DFT results

crystal & space group & case & functional & remark & result & measured \\
\hline
Ga5Sb4Bi & Cm & - & r2SCAN+rVV10 & doubtful: it includes the strain energy of another functional's geometry & formation energy -0.14 eV per atom & - \\
rhombohedral antimony & R-3m & -2.25% [1-100] uniaxial strain, lateral dimensions fixed & SevenNet-l3i5 (machine-learned potential) & without LO-TO splitting & highest zone-center phonon frequency 149 cm⁻¹ & unstrained Sb (R-3m): highest zone-centre phonon = 150.8 cm⁻¹ (single crystal, 290 K, femtosecond pump-probe reflectivity) \\
Pt3TeSe5 & P3m1 & - & MACE-MPA-0 (machine-learned potential) & doubtful: it includes the strain energy of another functional's geometry & formation energy -0.34 eV per atom & - \\
germanium telluride (GeTe) & F-43m & - & PBEsol & - & volume 36.4 Å³ per atom & GeTe (Fm-3m): volume = 26.81 Å³/atom (diffraction) \\
Pb2Se2VO8Cl & P2_1 & - & RPBE & doubtful & mean electron effective mass 1.86 electron masses & - \\
zinc-blende indium nitride & - & +3% [110] uniaxial strain, lateral dimensions fixed & PET-OMat-S (machine-learned potential) & without LO-TO splitting & highest zone-center phonon frequency 421 cm⁻¹ & InN (F-43m): highest zone-centre phonon = 457 cm⁻¹ (film, Raman scattering) \\
lutetium nitride (LuN) & Fm-3m & - & PBE & doubtful & mean distance to the nearest neighbour 2.376 Å & - \\
palladium(II) selenide (PdSe) & P6_3/mmc & - & r2SCAN & - & volume 18.4 Å³ per atom & PdSe (P42/mbc): volume = 19.50 Å³/atom (153 K, diffraction) \\
hcp Fe & P63/mmc & +3% uniaxial strain along [11-20], other dimensions held & PBE & doubtful; without LO-TO splitting & highest zone-center phonon frequency 312 cm⁻¹ & - \\
ordered Ba0.5Sr0.5Hf0.5Ti0.5O3 & Cm & +1% uniaxial strain parallel to [001] & PET-MAD-S 1.6 (machine-learned potential) & - & energy relative to the unstrained cell 1.050 meV/atom; uniaxial stress, positive in tension 2.533 GPa & - \\
tantalum pentoxide (Ta2O5) & Pbam & under +3.38% shear between [010] and [100] & PET-OMat-S (machine-learned potential) & - & energy relative to the unstrained cell 1.387 meV/atom; shear stress 0.684 GPa & - \\
PdAg2 & Immm & at 3 GPa & PBE & - & longest distance from Ag to its first shell of neighbours 2.879 Å; change in volume -2.443 % & - \\
RbY2CuS4 & Cmcm & - & r2SCAN+rVV10 & - & hole mass (harmonic mean over directions) 0.746 m_e & - \\
SrPbTiSnO6 & R3m & -0.75% uniaxial strain parallel to [0001] & PBE & - & mean transverse strain 0.183 % & - \\
ordered Ge0.5Si0.5O2 & F-43m & - & r2SCAN & - & shear modulus (Hill average) 42.46 GPa; Young's modulus (Hill average) 116.0 GPa; elastic constant C11 173.6 GPa; elastic constant C12 129.1 GPa; elastic constant C44 65.33 GPa & - \\
lithium oxide (Li2O) & Fm-3m & (110) in-plane biaxial strain of +1.2% & PBEsol & without LO-TO splitting & highest zone-center phonon frequency 532 cm⁻¹ & unstrained Li2O (antifluorite, Fm-3m): highest zone-centre phonon = 520 cm⁻¹ (powder, Raman spectroscopy) \\
ordered Mg0.5Cd0.5GeO2 & P4mm & - & r2SCAN+rVV10 & - & calculated band gap 1.59 eV & - \\
NaCdSb & Pnma & +1.6% biaxial strain in the (001) plane & PBEsol & - & volume 26.8 Å³ per atom & - \\
body-centered cubic molybdenum & - & at 3 GPa & r2SCAN & - & density of states within about 0.2 eV of the Fermi level 0.573 states/eV per atom; mean Fermi velocity 8.329 10⁵ m/s & - \\
molybdenum phosphide (MoP) & P-6m2 & (10-10) in-plane biaxial strain of -2% & PBE & without LO-TO splitting & highest zone-center phonon frequency 417 cm⁻¹ & unstrained MoP (P-6m2): highest zone-centre phonon = 409 cm⁻¹ (single crystal, Raman at room temperature) \\
wurtzite zinc selenide & - & - & HSE06 & - & calculated band gap 2.77 eV & band gap = 2.79 eV (wurtzite, 300 K, direct) \\
PbSrHf2O6 & Pmm2 & on the lattice of BaSrHf2O6 & PBEsol & - & calculated band gap 3.17 eV & - \\
CrAlHfN3 & I4mm & - & PBEsol & - & formation energy -1.23 eV per atom & - \\
GeGaSbSe4 & I-4m2 & - & PET-OMAD-S (machine-learned potential) & - & volume 23.7 Å³ per atom & - \\
manganese monosilicide (MnSi) & P6_3/mmc & NiAs-type input structure & r2SCAN & doubtful: it includes the strain energy of another functional's geometry & energy relative to the P213 structure 202.6 meV/atom & - \\
Ge3Cl8 & P21/c & - & rev-vdW-DF2 & doubtful & mean electron effective mass 1.52 electron masses & - \\
Fe7Pt8Ni & Cmmm & - & PBEsol & - & formation energy -0.19 eV per atom & - \\
PbSn4Se5 & I4/mmm & - & PET-OMAD-S (machine-learned potential) & - & shear modulus (Hill average) 21.91 GPa; Young's modulus (Hill average) 57.37 GPa; elastic constant C11 79.59 GPa; elastic constant C12 60.10 GPa; elastic constant C13 10.28 GPa; elastic constant C33 129.6 GPa & - \\
TaNb4N5 & Amm2 & +1.6% biaxial strain in the (001) plane & LDA & - & density of states within about 0.2 eV of the Fermi level 0.093 states/eV per atom & - \\
h-boron nitride & - & -0.75% uniaxial strain parallel to [0001] & rev-vdW-DF2 & - & lowest optical phonon at the zone centre (negative if imaginary) 37.11 cm⁻¹ & - \\
ordered In0.75Ga0.25Te & P3m1 & fixed In3GaSe4 cell & LDA & - & density of states within about 0.2 eV of the Fermi level 0.047 states/eV per atom & - \\
Ge2Bi2Te5 & Cm & +1.5% uniaxial strain parallel to [100] & r2SCAN & - & lattice constant a 13.98 Å; lattice constant b 6.170 Å; lattice constant c 9.789 Å; density 6.569 g/cm³; mean distance to the nearest neighbour 2.850 Å; shortest distance from Bi to its first shell of neighbours 2.931 Å & unstrained Ge2Bi2Te5 (trigonal, P-3m1): density = 7.28 g/cm³ (87 K, from X-ray cell) \\